{"compound": "WMoSTe₃", "space_group": "P3m1", "method": "DFT-HSE06", "calculated minimum direct band gap [eV]": 0.790}
{"compound": "Ta₃Nb₃C₂N₄", "space_group": "Cm", "method": "DFT-PBEsol", "lattice constant a [Å]": 12.09, "lattice parameter b [Å]": 2.997, "c lattice constant [Å]": 7.517, "ρ_calc [g cm⁻³]": 11.79, "nearest-neighbor distance averaged over all atoms [Å]": 2.186, "interaxial angle β in the conventional cell [degrees]": 111.1}
{"compound": "cubic K3Bi", "space_group": "Fm-3m", "system": "+2% uniaxial strain along [110], other dimensions held", "method": "rev-vdW-DF2", "remark": "doubtful: the gap is so narrow that the bands may be crossed or inverted", "calculated minimum direct band gap [eV]": 0.131}
{"compound": "ZrGe₃Si₂N₈", "space_group": "C2", "system": "-3% biaxial strain in the (001) plane", "method": "DFT-PBEsol", "remark": "doubtful", "directional harmonic mean hole mass ⟨1/m_h*⟩⁻¹ [m_e]": 1.340, "E_strained − E_unstrained [meV per atom]": 23.81}
{"compound": "cubic BaZrO₃", "system": "started as Pm-3m", "method": "SevenNet-l3i5 (machine-learned potential)", "atomic volume [Å³ per atom]": 15.4, "measured": "volume 14.73 Å³/atom (diffraction)"}
{"compound": "Cs₂LiCoF₆", "space_group": "R3̄m", "system": "-1% biaxial strain in the (0001) plane", "method": "DFT-r2SCAN", "remark": "doubtful: the run may have ended in a false, metastable or unconverged electronic or spin state", "largest on-site spin moment [μ_B]": 3.114}
{"compound": "ZnGeN₂", "space_group": "P6̄m2", "method": "LAK", "remark": "doubtful: the k-mesh, or the interpolation on it, may be too coarse", "electronic density of states near the Fermi level (within about 0.2 eV) [states/eV per atom]": 0.330}
{"compound": "h-BN", "space_group": "P63/mmc", "system": "-3% uniaxial strain along [11-20], other dimensions held", "method": "rev-vdW-DF2", "E_strained − E_unstrained [meV per atom]": 23.59, "uniaxial stress σ (positive in tension) [GPa]": -28.67}
{"compound": "Zn₂SSe", "space_group": "P4̄m2", "method": "DFT-PBEsol", "elastic stiffness coefficient c13 [GPa]": 58.71, "elastic stiffness coefficient c33 [GPa]": 97.80, "elastic stiffness coefficient c44 [GPa]": 42.69, "Voigt-Reuss-Hill Poisson ratio ν_VRH": 0.310, "polycrystalline P-wave velocity [km s⁻¹]": 4.829, "polycrystalline transverse sound velocity [km s⁻¹]": 2.535}
{"compound": "B₂NP", "space_group": "R3m", "system": "-1% biaxial strain in the (0001) plane", "method": "DFT-PBE", "remark": "without LO-TO splitting", "ω_max(Γ) [cm⁻¹]": 983}
{"compound": "CdZnF₄", "space_group": "Cmmm", "system": "at 12 GPa", "method": "GW (G₀W₀@PBE)", "calculated bandgap [eV]": 6.25}
{"compound": "HfSi₃C₂Ge₂", "space_group": "Cm", "method": "PET-MAD-S 1.6 (machine-learned potential)", "atomic volume [Å³ per atom]": 14.8}
{"compound": "Pb2HfTiO6", "space_group": "P4/mmm", "method": "DFT-PBEsol", "atomic volume [Å³ per atom]": 12.9}
{"compound": "TaS₂", "system": "2D sheet", "method": "DFT-PBE", "remark": "without LO-TO splitting", "ω_max(Γ) [cm⁻¹]": 366}
{"compound": "NaCl-type YS", "method": "PET-OMat-S (machine-learned potential)", "G_Hill [GPa]": 27.66, "isotropic Young's modulus in the Voigt–Reuss–Hill (VRH) scheme [GPa]": 75.44, "elastic stiffness coefficient c11 [GPa]": 216.4, "elastic stiffness coefficient c12 [GPa]": 30.32, "elastic stiffness coefficient c44 [GPa]": 8.33, "Voigt-Reuss-Hill Poisson ratio ν_VRH": 0.364, "measured": "shear modulus 48.88 GPa (NaCl type, polycrystal), Young's modulus 125.5 GPa (single crystal, isotropic average of ultrasonic single-crystal elastic constants), C11 250 GPa, C12 20 GPa, C44 30 GPa, Poisson's ratio 0.284 (single crystal, isotropic average of ultrasonic single-crystal elastic constants)"}
{"compound": "Ag₂CuAl", "space_group": "P4/mmm", "method": "EAM (force field)", "elastic stiffness coefficient c44 [GPa]": 56.27, "Voigt-Reuss-Hill Poisson ratio ν_VRH": 0.351, "polycrystalline P-wave velocity [km s⁻¹]": 4.687, "polycrystalline transverse sound velocity [km s⁻¹]": 2.244, "Θ_D (elastic) [K]": 299.5}
{"compound": "Cd₃ZnSe₄", "space_group": "Cm", "method": "HSE06@PBE", "calculated minimum direct band gap [eV]": 1.582}
{"compound": "wurtzite LiBr", "method": "DFT-PBE", "atomic volume [Å³ per atom]": 25.7, "measured": "LiBr (Fm-3m): volume 20.81 Å³/atom (diffraction)"}
{"compound": "BiSbSe2I2", "space_group": "Pmn21", "system": "-1.5% biaxial strain in the (010) plane", "method": "PBE+D3(BJ)", "E_strained − E_unstrained [meV per atom]": 2.372, "mean in-plane stress σ_∥ (positive = tensile) [GPa]": -0.831}
{"compound": "Ta₄Al₃Ru", "space_group": "Im3̄m", "method": "DFT-PBE", "remark": "without LO-TO splitting", "ω_max(Γ) [cm⁻¹]": 309}
{"compound": "Sn4SiC3", "space_group": "Pmm2", "system": "at 0.5 GPa", "method": "DFT (LDA)", "electronic density of states near the Fermi level (within about 0.2 eV) [states/eV per atom]": 0.359}
{"compound": "In₂SbAs", "space_group": "P4̄m2", "system": "+3% uniaxial strain along [001], other dimensions held", "method": "DFT-PBE", "nearest-neighbor distance averaged over all atoms [Å]": 2.789, "minimum first-shell distance around Sb [Å]": 2.869, "maximum first-shell bond length around antimony [Å]": 2.872}
{"compound": "MnFeBr₄", "system": "2D sheet, +4% uniaxial strain in its plane, at right angles to a shortest lattice vector", "method": "DFT-PBEsol", "work function φ [eV]": 5.24}
{"compound": "PtSeTe", "space_group": "P3m1", "system": "P3m1 order with 75% unlike pairs", "method": "optB88-vdW", "calculated bandgap [eV]": 0.00}